Ga1 Nb1 Ni6 [#187] was studied in r²SCAN, where its calculated band gap equals 0.00 eV.
B4 Mn3 Mo1 W2 [#38] was studied in r²SCAN, where its calculated band gap equals 0.00 eV.
When LiNbO3 (R3c) is measured, the optical gap is 3.8 eV (single crystal, approximate, absorption edge at 330 nm). Within HSE, LiNbO3 (lithium niobate) [#160] is found to have a calculated band gap of 4.22 eV.
Within r²SCAN, Fe4 Nb1 Pt1 [#216] is found to have a calculated band gap of 0.00 eV.
In experiments on V2O5 (orthorhombic alpha-V2O5, Pmmn), the optical gap is 2.47 eV (powder, UV-Vis absorption). V2O5 (vanadium pentoxide) [#62] was studied in HSE, where its calculated band gap equals 4.06 eV.
Within HSE, Ba1 O4 Rb2 Th1 [#10] is found to have a calculated band gap of 4.08 eV.
When As1 Li1 Se2 (Cc) is measured, the band gap is 1.11 eV (powder). Within r²SCAN, As1 Li1 Se2 [#1] is found to have a calculated band gap of 1.00 eV.
Within HSE, Br3 K1 Mn1 [#62] is found to have a calculated band gap of 4.30 eV.